First-principles data

With r²SCAN, we obtain for Ca3P3N7 (C2221) a calculated density of 3.18 g/cm3, an energy relative to competing phases of 59 meV/atom and an E_coh per atom of 4.96 eV/atom.
With r2SCAN+U, we obtain for Mn2SnO4 (Imma) a formation energy of -2.0 eV/atom.
With r²SCAN, we obtain for cooperite (platinum(II) sulfide) (nonmagnetic calculation) a volume per atom of 19 A^3/atom. In the lab, PtS (P42/mmc) shows a volume of 18.36 Å³/atom (diffraction).
Calculations on monoclinic Ba3 Li4 N6 Ti2 (#12) with HSE06 with spin-orbit coupling yield a computed electronic band gap of 2.2 eV.
Calculations on Ba3Ni2FeO8 (P21/m) with r2SCAN+U yield a calculated density of 6.12 g/cm3, an energy relative to competing phases of 79 meV/atom and a total DOS at the Fermi energy of 0.05 per eV per atom.
Calculations on triclinic Cs3 Ni1 O4 (#2) with r2SCAN+U (remark: the magnetic order is undecided) yield a highest magnetic moment on any atom of 0.74 μ_B, a μ0M of 0.06 T and a magnetic energy difference ΔE = E_other − EFM (lowest-energy other order) of 14 meV per magnetic atom.
With r²SCAN, we obtain for monoclinic Cs1 Cu1 La2 Se6 (#12) a formation energy of -1.5 eV/atom.
With r²SCAN, we obtain for orthorhombic Bi2 Yb1 (#63) a volume per atom of 30 A^3/atom.
With r²SCAN, we obtain for orthorhombic KTO (#46) a volume per atom of 16 A^3/atom. When KTaO3 (Pm-3m) is measured, the volume is 12.69 Å³/atom (298 K, diffraction).
With r2SCAN+D4, we obtain for NbBr2Cl2 (P-1) a net spin moment of 0.0 μB per atom.
Calculations on tetragonal potassium tetrafluoroaluminate (#127) with r2SCAN+rVV10 yield a calculated density of 3.09 g/cm3, an energy relative to competing phases of -2 meV/atom and an E_coh per atom of 5.06 eV/atom.
Calculations on orthorhombic Ag1 Na3 O2 (#72) with HSE yield a volume per atom of 15 A^3/atom. Experiment gives Ag1 Na3 O2 (Ibam) a volume of 14.68 Å³/atom (diffraction).